DFT results

Compound	Symmetry	Case	Functional	Remark	Result	measured
hexagonal ScPtGa	P-6m2, no. 187	-	vdW-DF2	-	DOS within ~0.4 eV of E_F 0.625 states/eV per atom	-
monoclinic NaYPO4F	C2/m, no. 12	substitutional Hf impurity at the Y site (Hf_Y), 1 in every 4 substituted	DFT (r2SCAN)	doubtful: differences from other cells or methods may come from unequal k-meshes, smearings or other settings	maximum local spin moment 0.504 μB	-
trigonal NbMoN	P3m1, no. 156	(11-20) face, film 4.6 angstroms in thickness	MACE-MPA-0 (machine-learned potential)	-	surface energy per unit area 2.09 J m⁻²	-
AlB2-type scandium diboride	P6/mmm, no. 191	substitutional Zn impurity at the Sc site (Zn_Sc), 1 in every 8 substituted	DFT-PBEsol	-	DOS within ~0.4 eV of E_F 0.263 states/eV per atom	-
BaPtGa	P213	neutral Ga vacancy, 24-atom cell	BEEF-vdW	-	DOS within ~0.4 eV of E_F 0.576 states/eV per atom	-
Li5CuSb2S8	P1	-	DFT (r2SCAN)	doubtful: it includes the strain energy of another functional's geometry	E_mix (ref. Cu3SbS4 and Li3SbS4, both Pmn21) 1.852 meV atom⁻¹	-
tetragonal Zr3Au2In	P4/mmm, no. 123	substitutional Ti impurity at the Zr site (Ti_Zr) (next to 4 Au, 4 In and 4 Zr), 1 in every 12 substituted	DFT (r2SCAN)	-	a-axis lattice constant 3.123 angstrom; c lattice constant 12.38 angstrom; doped-site bond distance d_avg, averaged over the 12 nearest neighbours 3.035 angstrom; atomic volume change ΔΩ/Ω_0 -1.111 %	-
CsK2Br3	Immm	(010) surface, 10.3 Å film	hybrid DFT (HSE06)	-	E_vac − E_CBM 1.22 eV	-
monoclinic Ca2LaRuO6	Pc, no. 7	substitutional Na impurity at the Ca site (Na_Ca) (6-fold site), 1 in every 8 substituted	hybrid DFT (HSE06)	not the ground state; doubtful	theoretical maximum bandgap in the neighbourhood of the Fermi energy 1.020 eV	-
trigonal Zr4V2C3N3	P3m1, no. 156	neutral C vacancy (Vac_C) (site 2 of 3), 36-atom simulation cell	DFT (r2SCAN)	doubtful	average displacement of first-nearest-neighbor atoms away from the defect site 0.088 angstrom; largest host-atom relaxation distance 0.103 angstrom	-
monoclinic Hf3Se4	C2/m, no. 12	(010) face, film 8.9 angstroms in thickness	SCAN+rVV10	-	work function Φ 4.00 eV	-
In2Te3	P-3m1	-	PBEsol+D3(BJ)	-	DOS within ~0.4 eV of E_F 0.474 states/eV per atom	-
delafossite ScCuO2	R-3m	Lu substituting for Sc, 1 in 7	DFT-PBEsol	-	theoretical maximum bandgap in the neighbourhood of the Fermi energy 2.249 eV; theoretical HOMO-LUMO gap 2.249 eV	undoped ScCuO2 (3-layer polytype, R-3m): optical gap 3.88 eV (powder, UV-vis absorption spectra)
monoclinic FePt3Ga	C2/c, no. 15	(001) face, film 4.4 angstroms in thickness	DFT (r2SCAN)	-	surface energy per unit area 1.48 J m⁻²	-
B1 indium arsenide	-	(110) face, film 8.0 angstroms in thickness	r²SCAN+SOC	-	work function Φ 4.88 eV	InAs (F-43m): work function 4.9 eV (single crystal, (110) face, cleaved facet)
CdInSbSe	R3m	(11-20) surface, 11.2 Å film	DFT-PBEsol	-	ionisation energy 4.97 eV	-
monoclinic Ta2MoW2CrN6	C2/m, no. 12	-	DFT (r2SCAN)	-	mass per unit volume 13.26 g/cc; mean NN distance 2.143 angstrom; a-axis lattice constant 14.77 angstrom; unit cell dimension b 2.858 angstrom; c lattice constant 5.706 angstrom; conventional unit cell angle β 90.08 deg	-
tetragonal RbNbAsO5Cl	P4/nmm, no. 129	substitutional Zr impurity at the Nb site (Zr_Nb), 1 in every 4 substituted	PBEsol+SOC	-	M_tot per cell 0.999 μB; maximum local spin moment 0.386 μB; max. abs. orbital moment on a single atom 0.000 μB	-
Ag5F3Br2	C2/m	(100) surface, 5.1 Å film	hybrid DFT (HSE06)	-	theoretical energy band gap 2.39 eV	-
orthorhombic Zr12NiSi11	Imm2, no. 44	-	AM05	-	DOS within ~0.4 eV of E_F 0.455 states/eV per atom	-
KCaBiI6	P312	-	hybrid DFT (HSE06)	-	a-axis lattice constant 7.998 angstrom; c lattice constant 7.798 angstrom; mass per unit volume 4.035 g/cc; mean NN distance 3.151 angstrom; shortest interatomic distance 3.088 angstrom	-
mitrofanovite Pt3Te4	R-3m	Mo substituting for Pt (next to 3 Pt and 3 Te), 1 in 12	PET-OMAD-S (machine-learned potential)	-	energy of substitution 1.20 eV	-
YbAgGe	P-62m	-	hybrid DFT (HSE06)	-	volume per atom 21.7 Å³ per atom	volume 19.81 Å³/atom (diffraction)
tetragonal Cs2TeI4	I4/mmm, no. 139	(101) face, film 6.4 angstroms in thickness	HISS	-	theoretical energy band gap 3.00 eV	-
zinc blende mercury sulfide	-	substitutional Zn impurity at the Hg site (Zn_Hg), 12.5% Zn-doped	DFT (r2SCAN)	-	a-axis lattice constant 5.859 angstrom; doped-site bond distance d_avg, averaged over the 4 nearest neighbours 2.383 angstrom; atomic volume change ΔΩ/Ω_0 -3.475 %	-
tetragonal HfTi3Cu2	P4mm, no. 99	neutral Hf-on-Cu antisite defect (Hf_Cu) (13-fold site), 24-atom simulation cell	DFT (r2SCAN)	-	average displacement of first-nearest-neighbor atoms away from the defect site 0.048 angstrom; largest host-atom relaxation distance 0.174 angstrom	-
trigonal ZrMoS4	P-3m1, no. 164	substitutional N impurity at the S site (N_S) (site 4 of 4), 1 in every 32 substituted	r²SCAN+rVV10	-	a-axis lattice constant 3.357 angstrom; c lattice constant 24.75 angstrom; doped-site bond distance d_avg, averaged over the 3 nearest neighbours 2.028 angstrom; atomic volume change ΔΩ/Ω_0 -0.526 %	-
MoPt2-type WPt2	-	-	DFT (r2SCAN)	-	a-axis lattice constant 2.771 angstrom; unit cell dimension b 3.957 angstrom; c lattice constant 8.298 angstrom	-
rhombohedral MgBi2Te4	R-3m, no. 166	-	rVV10	-	formation energy per atom -0.39 eV/atom	-
CaSeO3	P21/c	P substituting for O (site 2 of 3), 1 in 24	vdW-DF-C09	-	M_tot per cell 1 μB; maximum local spin moment 0.636 μB	-
monoclinic In5Ga2P5As2	Cm, no. 8	neutral As vacancy (V_As) (next to 3 Ga and 1 In), 42-atom simulation cell	hybrid DFT (HSE06)	-	theoretical HOMO-LUMO gap 0.000 eV	-
Au3Cu2	-	(001) film, about 13 Å thick ({111} on the underlying tetragonal axes), with Ag for the outermost Au	DFT-PBEsol	-	mean NN distance 2.620 angstrom; thickness d from the bottommost to the topmost atom 12.17 angstrom; minimum distance d_min from a substitution site to any atom in the rest of the slab 2.604 angstrom	-